When SrCuSF in #129 is calculated with WC, the theoretical E_g^dir is 1.362 eV. Experimentally, it has a band gap of 3.1 eV.

We ran DSH on CdH₁₂TeO₉ in #146 and found that its theoretical E_g^dir is 7.963 eV.

We ran PBEsol+D3(BJ) on ordered Mg₀.₂₅Cd₀.₇₅Se in #115 and found that its theoretical E_g^dir is 0.821 eV.

We ran GGA-PBEsol on Lu₃Si₅N₉O in #57 and found that its theoretical E_g^dir is 3.137 eV.

We ran DD-RSH-CAM on SrZrSbPO8 in Cm (on the lattice of SrZrSbAsO8) and found that its theoretical E_g^dir is 7.027 eV.

We ran HSE on MgLa2GeO6 in R-3 and found that its theoretical E_g^dir is 6.269 eV.

We ran r²SCAN on CsCdTlP2 in C2/m and found that its theoretical E_g^dir is 0.361 eV.

When PbZrO₃ in #38 (sheared by +1.5% between the [100] and [010] axes) is calculated with RS-DDH+SOC, the theoretical E_g^dir is 3.994 eV.

We ran HSE on K₂NaP in #194 and found that its theoretical E_g^dir is 0.976 eV and its hole effective mass m_h* harmonically averaged over directions is 0.946 mₑ.

We ran DD-RSH-CAM on VNO₂F₆ in #12 and found that its theoretical E_g^dir is 8.431 eV.

When AuCl3 in P21/c (at 1 GPa) is calculated with rev-vdW-DF2, the theoretical E_g^dir is 1.097 eV.

We ran HSE on Hf₄ZrTiN₄O₆ in #8 (6 GPa) and found that its theoretical E_g^dir is 3.754 eV and its 50th-percentile optical transition energy is 8.504 eV.